[HSE06] CsBH4 (space group #216): calculated direct band gap = 6.942 eV
[PET-MAD-S 1.6 (machine-learned potential)] Zr2Ti3VC6 (space group P4/mmm): VRH shear modulus G = 164.6 GPa, E_Hill = 397.5 GPa, second-order elastic constant C11 = 447.1 GPa, second-order elastic constant C12 = 146.5 GPa, second-order elastic constant C13 = 89.41 GPa, second-order elastic constant C33 = 492.5 GPa
[HSE06] Ni2LaAs2 (space group #164), on the lattice of SrNi2As2: calculated band gap E_g = 0.0 eV
[r2SCANh] InZnAgSe3 (space group #8): cell volume per atom = 26 A^3/atom
[GGA-PBEsol] BiInO2 (space group #194), -2.4% biaxial strain in the (11-20) plane: cell volume per atom = 16 A^3/atom
[GGA-PBEsol] CuAuPd4 (space group #123): ab-plane ρ × λ = 6.700 10⁻¹⁶ Ω m², c-axis resistivity–mean free path product = 8.587 10⁻¹⁶ Ω m², ν_H = 0.376, polycrystalline P-wave velocity = 4.476 km s⁻¹, speed of sound (shear waves, polycrystal) = 1.996 km s⁻¹, elastic Debye temperature θ_D = 275.4 K
[PBEsol+DMFT] CoMn2Ni (space group P4/mmm), on the lattice of CoPt2Ni: largest long-lived d-shell local moment in the paramagnetic state = 3.515 μB, largest equal-time local magnetic moment of any d shell = 3.680 μB
[PET-MAD-S 1.6 (machine-learned potential)] Zn2CdS3 (space group #119): isotropic average of the lattice thermal conductivity tensor at 300 K = 11.46 W/(m·K), lattice thermal conductivity perpendicular to the c axis at 300 K = 12.70 W/(m·K), average κ_L at 300 K (isotopically pure) = 12.18 W/(m·K)
[HSE06] Zn3CdMgS5 (space group #160): calculated band gap E_g = 2.9 eV
[GGA-PBEsol] Cs3AuO (space group P63/mmc): cell volume per atom = 36 A^3/atom [experiment: volume 37.49 Å³/atom (diffraction)]
[HSE03] CdRh2Pt (space group #65): density of states within about 0.2 eV of the Fermi energy = 0.690 states/eV per atom, mean magnitude of the group velocity on the Fermi surface = 5.402 10⁵ m/s
[PBEsol on HSE06 bands with spin–orbit coupling] AlGa2InP4 (space group #115), +1% biaxial strain in the (001) plane: 300 K hole mobility μ_p, avg. over crystal directions = 141.4 cm2/V·s, mean in-plane hole mobility at 300 K (plane of strain) = 146.3 cm2/V·s
[HSE06] FeNaCs2Cl6 double perovskite (space group #225), +0.75% shear strain between [001] and [110]: average nearest-neighbor distance ⟨d_NN⟩ = 2.701 Å, minimum first-shell distance around Cs = 3.688 Å, maximum distance from Cs to its first-shell neighbors = 3.713 Å
[BEEF-vdW] L21 InPd2Gd, +2% biaxial strain in the (001) plane: density of states within about 0.2 eV of the Fermi energy = 0.669 states/eV per atom, mean magnitude of the group velocity on the Fermi surface = 5.484 10⁵ m/s, spin polarization ratio near the Fermi energy = -6.51 %, largest local spin magnetic moment μ_spin = 6.788 μB, strain-induced change in total energy = 4.895 meV/atom, half-trace of the in-plane stress tensor (compression negative) = 2.025 GPa
[GGA-PBEsol] Cu2SiS2Te (space group Imm2), at 12 GPa (remark: doubtful): static ε_r = 12
[HSE06] IrB (space group #71): density of states within about 0.2 eV of the Fermi energy = 0.269 states/eV per atom, mean magnitude of the group velocity on the Fermi surface = 6.546 10⁵ m/s